* La2PdCuO6 (R-3), +3% biaxial strain in the (0001) plane: mBEEF N(E) within ~0.2 eV of EF 0.487 states/eV per atom, ΔE vs. the undeformed cell 17.71 meV/atom, half-trace of the in-plane stress tensor (compression negative) 8.011 GPa
* Cu2Ag6In (Immm): DFT (PBEsol) mean atomic volume 16 Å^3/atom
* MnCu2Sb (Fm-3m): PET-OMat-S (machine-learned potential) formation energy per atom 0.2 eV atom⁻¹
* CaSrBa2Se3S (P1, #1): r²SCAN+rVV10+SOC (remark: doubtful: it includes the strain energy of another functional's geometry) formation energy per atom -2.4 eV atom⁻¹
* MnCaCl6 (R-3, #148): HSE06 hybrid DFT C44 18.86 GPa, maximum local spin moment 3.301 μ_B, isotropic Poisson ratio (VRH) 0.249, longitudinal wave velocity of the polycrystalline aggregate 3.854 km/s, S-wave velocity of the polycrystalline material 2.227 km/s, elastic-constant Debye temperature TD 252.9 K
* P (Pa-3), at 3 GPa: r2SCAN meta-GGA (remark: doubtful) N(E) within ~0.4 eV of EF 0.319 states/eV per atom
* Al2Cu3Ru2Nb (P3m1, #156): DFT (PBEsol) mean atomic volume 14 Å^3/atom
* coesite (SiO2), (100)-plane biaxial strain: +2%: HSE06 hybrid DFT calculated VBM–CBM gap 7.4 eV; vs experimental value: unstrained SiO2 (amorphous, fused silica): band gap = 9.0 eV (298 K)
* MnPSiO (Pmc21): HSE06 hybrid DFT calculated VBM–CBM gap 0.0 eV
* NbTi3Se8 (P-6m2, #187): rev-vdW-DF2 formation energy per atom -1.0 eV atom⁻¹
* GaMn2VO6 (R3, #146), (0001)-plane biaxial strain: -0.8%: DFT (PBEsol) magnetic moment per atom 1.0 μ_B/atom
* Bi2SrO6 (P-31m, #162): r2SCAN meta-GGA mean atomic volume 16 Å^3/atom; vs experimental value: volume = 15.77 Å³/atom (diffraction)
* Rh7Ti (Fm-3m, #225): r2SCAN meta-GGA mean atomic volume 14 Å^3/atom
* Bi2CN2O2 (P-3m1, #164), (10-10)-plane biaxial strain: +2.4%: DFT (PBEsol) mean atomic volume 16 Å^3/atom
* Zn5MgS3Te3 (P3m1, #156), uniaxially strained by +1.5% along [11-20]: PET-OMAD-S+D3(BJ) (machine-learned potential) mean atomic volume 23 Å^3/atom
* ZrTi2Se5Te (P3m1, #156), (0001)-plane biaxial strain: +1.5%: DFT-LDA calculated VBM–CBM gap 0.0 eV